First-principles data

compound	symmetry	case	theory	remark	electron affinity [eV]	lab value
NaNCO	R3m	(11-20) surface, 3.5 Å film	r²SCAN+rVV10	-	1.32	-
InSe	R3m	sheet, 3 layers	HSE06@PBE	-	4.44	InSe (layered, R3m): electron affinity = 4.45 eV (few layers)
zinc-blende indium mononitride (110)	-	7.1 Å film	revTPSS	-	4.58	InN (P63mc): electron affinity = 5.8 eV (approximate value)
Si3GeSn2	P3m1	(11-20) surface, 6.2 Å film, hydrogen-capped	PBE+D3	-	3.28	-
monoclinic Ti2SiTe6 (010)	#12	7.3 Å film	GGA-PBE	-	4.75	-
trigonal CrAsBr	#156	nanosheet, 2 layers	rev-vdW-DF2	doubtful	5.06	-
monoclinic SnGe3 (001)	#12	7.1 Å film, hydrogen-capped	vdW-DF	-	3.73	-
TeO2	-	(001) film, about 9 Å thick	PW91	-	2.88	-
rhombohedral Sb2Se2Te	#166	nanosheet, 2 layers	PBE0@PBE	-	4.28	-
Nb2O5	P21/m	sheet, 2 layers	revTPSS	-	6.46	Nb2O5 (phase not stated): electron affinity = 4.33 eV
zinc-blende GaAs	F-43m	(110) surface, 16.3 Å film	HSE06@PBE	-	3.94	electron affinity = 4.07 eV (single crystal, (110) face, photoelectric threshold minus gap)
rhombohedral GeSe	R3m	sheet, 2 layers	rev-vdW-DF2	doubtful	4.77	GeSe (Pnma): electron affinity = 4.27 eV (ionisation energy less the band gap)
tetragonal Rb4HCl3 (110)	#123	16.2 Å film	GGA-PBEsol	-	0.94	-
alpha-cristobalite silicon(IV) oxide (001)	#92	5.3 Å film	DFT-LDA	-	4.95	SiO2 (amorphous): electron affinity = 0.9 eV (298 K)
orthorhombic Ge2Si (100)	#74	7.9 Å film, hydrogen-capped	DFT-LDA	-	3.02	-
lonsdaleite germanium (11-20)	-	4.1 Å film, hydrogen-capped	GGA-PBE	-	2.74	-